| Compound | Symmetry | Case | Method | Remark | Result | measured |
|---|---|---|---|---|---|---|
| matlockite-type BaFBr | #129 | - | PBE+D3 | - | effective mass of electrons 0.58 m0 | - |
| B2 potassium iodide | - | +2.4% equibiaxial strain in (110), other strain components zero | DFT (PBEsol) | - | lowest zone-centre optic mode frequency (negative when imaginary) 57.62 1/cm; direction-averaged optical dielectric constant 3.306; static refractive index n(0) averaged over directions 1.818 | unstrained KI (Fm-3m): refractive index = 1.6313 (at 1770 nm, 311 K); unstrained KI (rock-salt, Fm-3m): electronic permittivity = 2.69 (square of optical refractive index) |
| Hf4ZrN5 | Immm | - | r2SCAN meta-GGA | - | theoretical E_gap 0.00 eV | - |
| cubic MgLi₂ | #227 | (001) plane strained biaxially by +2% | SevenNet-0 (machine-learned potential) | - | lowest zone-centre optic mode frequency (negative when imaginary) -48.08 1/cm | - |
| hexagonal CdSiSe₂ | #187 | -1% uniaxial strain parallel to [0001] | rev-vdW-DF2 | - | atomic volume 26.2 A^3/atom | - |
| rhombohedral AlInO₃ | #161 | - | HSE06 hybrid DFT | - | theoretical minimum direct energy gap 4.087 eV | - |
| AlBNSb | P-6m2 | - | rVV10 | doubtful: it relaxed to a cell whose proportions differ from the given one's by over 8% | compression modulus 61 GPa | - |
| BaAgAs | P63/mmc | +0.75% uniaxial strain along [0001] | SevenNet-l3i5+D3(BJ) (machine-learned potential) | - | strain-induced change in total energy 0.234 meV per atom; uniaxial tensile stress (negative in compression) 0.367 GPa | - |
| tetragonal CsRbClI | #99 | - | GW (G0W0 from LDA) | - | theoretical E_gap 6.36 eV | - |
| w-BN | P63mc | +2% uniaxial strain along [11-20] | DFT (PBEsol) | - | strain-induced change in total energy 6.380 meV per atom; uniaxial tensile stress (negative in compression) 17.48 GPa | - |
| trigonal Zn₂SeTe | #156 | (101̄0) plane strained biaxially by +1% | PET-OMAD-S (machine-learned potential) | - | atomic volume 25.5 A^3/atom | - |
| La2BiAlO6 | C2/m | - | r2SCAN meta-GGA | - | E_f -2.96 eV/atom | - |
| trigonal SnSi₅C₆ | #157 | - | GW (G0W0 from PBE) | - | theoretical minimum direct energy gap 3.196 eV | - |
| cuprite (copper(I) oxide) | - | +1% uniaxial strain parallel to [111] | rigid-ion Morse (force field) | - | lowest zone-centre optic mode frequency (negative when imaginary) -30.32 1/cm | - |
| ZrTiP₂Cl₂ | - | 2D sheet | r2SCAN meta-GGA | doubtful | IP 5.72 eV | - |
| cubic Hg₂AuBi | #216 | under an applied pressure of 6 GPa | DFT (PBE) | - | density of states N(E) averaged over approximately E_F ± 0.2 eV 0.475 states/eV per atom; mean carrier speed at the Fermi energy 8.225 10⁵ m/s | - |
| InGaN2 | P-4m2 | - | MACE-MPA-0 (machine-learned potential) | - | Hill-averaged shear modulus G_H 58.36 GPa; E_VRH 150.8 GPa; elastic stiffness constant C11 219.1 GPa; elastic stiffness constant C12 39.69 GPa; elastic stiffness constant C13 98.79 GPa; elastic stiffness constant C33 178.5 GPa | - |
| orthorhombic NaLiMn₂S₄ | #25 | (001) plane strained biaxially by +1% | vdW-DF2 | not the ground state | magnetic moment per atom 1.00 μB/atom | - |
| wurtzite indium arsenide | - | (112̄0) plane strained biaxially by -2.4% | DFT-LDA | without LO-TO splitting | maximum zone-center phonon frequency (no LO-TO splitting) 224 1/cm | InAs (P63mc): highest zone-centre phonon = 217.2 cm⁻¹ (nanostructure, 78 K, Raman scattering) |
| orthorhombic MgZn₃F₈ | #71 | - | DFT (PBE) | - | effective mass of electrons 0.47 m0 | - |
| tetragonal TiCo₂Ni | #123 | - | MACE-MPA-0 (machine-learned potential) | - | Hill-averaged shear modulus G_H 114.8 GPa; E_VRH 292.2 GPa; elastic stiffness constant C11 324.6 GPa; elastic stiffness constant C12 151.7 GPa; elastic stiffness constant C13 169.6 GPa; elastic stiffness constant C33 301.3 GPa | - |
| hexagonal AgGeN | #186 | - | DFT (PBE) | - | E_f 0.30 eV/atom | - |
| HfRhGe | P-62m | -1.5% biaxial strain in the (10-10) plane | r2SCAN meta-GGA | - | cell length c 3.855 Å; density 12.24 g/cc; mean nearest-neighbour (NN) spacing 2.584 Å; shortest Hf nearest-neighbour distance 2.740 Å; longest Hf bond length in the first coordination shell 3.446 Å; ε_zz (z normal to the (101̄0) plane) 1.554 % | unstrained HfRhGe (P-62m): a = 6.591, c = 3.882 Å (X-ray powder diffraction) |
| ZrPtS₂Se₂ | - | 2D sheet | r2SCAN meta-GGA | - | theoretical minimum direct energy gap 1.120 eV | - |